DFT results

| Formula | Space group | Method | Result | lab value |
|---|---|---|---|---|
| Al2Se3 | Cc | HSE06 hybrid DFT | theoretical minimum direct energy gap 2.93 eV; theoretical energy gap including spin-orbit interaction 2.89 eV; ρ_calc 3.80 g/cm3; energy relative to the most stable decomposition products 16 meV per atom | band gap = 3.1 eV (α, monoclinic), band gap = 3.1 eV, density = 3.91 g/cm³ (monoclinic) |
| CuGeAsS | Pca21 | HSE06 hybrid DFT | theoretical minimum direct energy gap 1.25 eV; theoretical energy gap including spin-orbit interaction 0.99 eV | - |
| ordered In0.5Al0.5S | P3m1 | HSE06 hybrid DFT | theoretical minimum direct energy gap 1.71 eV; theoretical energy gap including spin-orbit interaction 1.36 eV | - |
| ordered MgTe0.8Se0.2 | I-4m2 | HSEsol | theoretical minimum direct energy gap 3.03 eV; theoretical energy gap including spin-orbit interaction 2.75 eV; ρ_calc 3.75 g/cm3; energy relative to the most stable decomposition products 17 meV per atom | - |
| GaAlTe3 | Cc | HSE06 hybrid DFT | theoretical minimum direct energy gap 1.83 eV; ρ_calc 4.94 g/cm3; energy relative to the most stable decomposition products 11 meV per atom | - |
| GaZn2O2N | Cmc21 | HSE06 hybrid DFT | theoretical minimum direct energy gap 2.62 eV | - |
| Al14Sr12O33 | I-4 | PBE0 | theoretical minimum direct energy gap 3.65 eV; theoretical energy gap including spin-orbit interaction 3.64 eV; ρ_calc 3.48 g/cm3; energy relative to the most stable decomposition products 11 meV per atom | - |
| scheelite-type CrSrO4 | - | HSE06 hybrid DFT | theoretical minimum direct energy gap 3.93 eV | - |
| Ba3BO3As | P63/mmc | HSE06 hybrid DFT | theoretical minimum direct energy gap 2.48 eV; theoretical energy gap including spin-orbit interaction 2.29 eV | - |
| BeZn3Se4 | P-43m | HSE06 hybrid DFT | theoretical minimum direct energy gap 2.99 eV; theoretical energy gap including spin-orbit interaction 2.85 eV | - |
| Ba3Sc2WO9 | P-3m1 | r2SCANh | theoretical minimum direct energy gap 3.82 eV; theoretical energy gap including spin-orbit interaction 3.65 eV; ρ_calc 6.60 g/cm3; energy relative to the most stable decomposition products -46 meV per atom | - |
| SnSc2Te4 | R-3m | HSE06 hybrid DFT | theoretical minimum direct energy gap 1.26 eV | - |
| Ag3RbCs2P2 | R-3m | HSE06 hybrid DFT | theoretical minimum direct energy gap 2.22 eV | - |
| Tl3F5 | Pnma | r2SCAN0 | theoretical minimum direct energy gap 4.39 eV; ρ_calc 8.41 g/cm3; energy relative to the most stable decomposition products -13 meV per atom | - |
| Ga2MgSiN4 | Pmn21 | HSE06 hybrid DFT | theoretical minimum direct energy gap 4.54 eV; theoretical energy gap including spin-orbit interaction 4.46 eV; ρ_calc 4.69 g/cm3; energy relative to the most stable decomposition products 5 meV per atom | - |
| FeCaF5 | P21/c | HSE06 hybrid DFT | theoretical minimum direct energy gap 5.12 eV | - |
| Pb2ZnBeAs4 | I-4 | HSE06 hybrid DFT | theoretical minimum direct energy gap 0.18 eV | - |
| SnMnLi2Se4 | Pc | HSE06 hybrid DFT | theoretical minimum direct energy gap 2.58 eV; theoretical energy gap including spin-orbit interaction 2.52 eV | SnMnLi2Se4 (orthorhombic): band gap = 2.03 eV |
| AlSrSiN3 | Cc | HSE06 hybrid DFT | theoretical minimum direct energy gap 4.73 eV | - |
| Lu4Ba3O9 | R3 | r2SCAN0 | theoretical minimum direct energy gap 6.12 eV; ρ_calc 8.12 g/cm3; energy relative to the most stable decomposition products -7 meV per atom | band gap = 5.64 eV (powder, diffuse reflectance) |
| BiCuOSe | P4/nmm | HSE06 hybrid DFT | theoretical minimum direct energy gap 1.23 eV; theoretical energy gap including spin-orbit interaction 0.72 eV | band gap = 0.8 eV (ZrCuSiAs type) |
| ordered Mg0.4Cd0.2Zn0.4Te | C2 | HSE06 hybrid DFT | theoretical minimum direct energy gap 2.53 eV | - |
| PbSn3O8 | Immm | r2SCAN meta-GGA | theoretical minimum direct energy gap 0.88 eV | - |
| Ge2Te3 | C2 | HSE06 hybrid DFT | theoretical minimum direct energy gap 1.53 eV | - |